DFT results

HSE06 hybrid DFT gives ordered Co₂Ge₀.₅Si₀.₅ (P4/mmm) (fixed Pt₄GeSi cell) (remark: doubtful: the cell isn't fully relaxed) a magnetization M of 1.18 μB per atom.
r2SCAN meta-GGA predicts that HfZrAg2Cu2Al2 (P-4m2) has a N(E) within ~0.2 eV of E_F of 0.324 states/eV per atom.
DFT (PBEsol) gives BiCuHfS₄ (Imma) a formation energy of -0.86 eV/atom.
DFT (PBEsol) predicts that Zn₃Ga (I4/mmm) has a minimum optical phonon frequency ω_min at the Γ point (imaginary modes negative) of 95.63 cm^-1.
As measured, BiPO4 (P21/m) has a volume of 13.44 Å³/atom (diffraction). r2SCAN meta-GGA predicts that BiPO4 (Cmcm) has a V/N of 13.4 Å³/atom.
r2SCAN meta-GGA gives RbNaOsO4 (I-4) a m_e* of 3.17 mₑ.
DFT (PBEsol) predicts that LiInP (P-3m1) has a C13 of 26.99 GPa, a C33 of 100.4 GPa, a C44 of 30.78 GPa, a Poisson's ratio (Voigt–Reuss–Hill average) of 0.231, an isotropic aggregate V_P of 4.808 km s⁻¹ and a shear sound speed (polycrystalline) of 2.843 km s⁻¹.
HSE06 hybrid DFT predicts that Be₂ZnSe₃ (Cc) (biaxial ε_∥ = +1.2%, (001) plane) has a computed direct band gap of 3.838 eV.